| Crystal | Symmetry | Case | Functional | Remark | Result | lab value |
|---|---|---|---|---|---|---|
| TaMo3S5Te3 | Pm | - | DFT (LDA) | doubtful: it includes the strain energy of another functional's geometry | ΔH_f -0.8 eV per atom | - |
| tetragonal Sr2ZnAg4Ga3 | P-4m2, tetragonal | - | PET-OMAD-S (machine-learned potential) | - | volume 21 Å³ per atom | - |
| monoclinic Ni7PdAl4 | Pm, monoclinic | - | MACE-MPA-0 (machine-learned potential) | - | bulk modulus B_0 165 GPa | - |
| tetragonal Ni9AuSn2 | P4/mmm, tetragonal | - | DFT-r2SCAN | - | net magnetic moment μ 0.2 μ_B/atom | - |
| rhombohedral Al6GaP4As3 | R3m, rhombohedral | - | DFT-PBEsol | - | volume 21 Å³ per atom | - |
| monoclinic Bi2Sb2STe5 | P2/m, monoclinic | (001) biaxial strain, ε_∥ = +1.5%, ε_⊥ = 0 | HSE06+D3 | - | mean distance to the closest neighbouring atom 3.010 angstrom; shortest Bi nearest-neighbour distance 3.042 angstrom; distance from bismuth to the furthest atom in its first coordination sphere 3.187 angstrom | - |
| alpha-tetrathiafulvalene (C6H4S4) | - | - | HSE06+D3(BJ) | - | volume 13 Å³ per atom | volume 13.85 Å³/atom (98 K, diffraction) |
| tetragonal Ca2MgAg4Al3 | P-4m2, tetragonal | - | PBEsol+D3(BJ) | - | DOS within ~0.2 eV of E_F 0.465 states/eV per atom | - |
| monoclinic W3MoSe4Te4 | Cm, monoclinic | uniaxial strain ∥ [100]: -1% | r²SCAN+D3(BJ) | doubtful | electron band mass 0.51 mₑ | - |
| orthorhombic Rh5Al3 | Cmmm, orthorhombic | - | DFT-PBEsol | - | volume 13 Å³ per atom | - |
| tetragonal AgSe | I4/m, tetragonal | uniaxial strain ∥ [001]: -1.2% | DFT-r2SCAN | - | a-axis lattice constant 8.758 angstrom; c 5.166 angstrom; crystal density 6.264 g cm⁻³; mean distance to the closest neighbouring atom 2.550 angstrom; shortest Ag nearest-neighbour distance 2.550 angstrom; distance from silver to the furthest atom in its first coordination sphere 2.641 angstrom | - |
| AgZrNO | P4/mmm | at 2.5 GPa | r²SCAN-L | - | DOS within ~0.2 eV of E_F 0.239 states/eV per atom; Fermi-surface average of v_F 5.874 10⁵ m/s | - |